We ran r2SCAN, from the optical spectrum on Heusler Pd2MnIn and found that its Drude plasma frequency is 7.33 eV.
When TaNbW [#42] is calculated with r2SCAN, from the optical spectrum, the Drude plasma frequency is 7.62 eV.
When Ti4CO [#109] is calculated with r2SCAN, from the optical spectrum, the Drude plasma frequency is 2.72 eV.
When 1T-platinum diselenide [#164] is calculated with r2SCAN, from the optical spectrum, the Drude plasma frequency is 1.97 eV. When PtSe2 (P-3m1) is measured, the plasma energy is 1.09 eV (in the basal plane, 10 K, Drude-Lorentz fit to infrared conductivity).
We ran r2SCAN, from the optical spectrum on Sr2AgIn3 [#156] and found that its Drude plasma frequency is 3.78 eV.
We ran r2SCAN, from the optical spectrum on Ta4MoC4 [#87] and found that its Drude plasma frequency is 4.02 eV.
We ran r2SCAN, from the optical spectrum on Pd2Ag2Zn [#139] and found that its Drude plasma frequency is 6.96 eV.
When SrLa3Te4 [#166] is calculated with r2SCAN+rVV10, from the optical spectrum, the Drude plasma frequency is 3.44 eV.
When HfCrSi [#62] (wavelength: 555, thickness: 200) is calculated with PBEsol, from the optical spectrum, the Drude plasma frequency is 2.55 eV.
When ZrSnTe [#129] is calculated with r2SCAN, from the optical spectrum, the Drude plasma frequency is 2.29 eV.
When Hf2Pt3 [#63] is calculated with r2SCAN+rVV10, from the optical spectrum, the Drude plasma frequency is 4.30 eV.
When Ni5Zn2Sb [#65] is calculated with r2SCAN, from the optical spectrum, the Drude plasma frequency is 3.62 eV.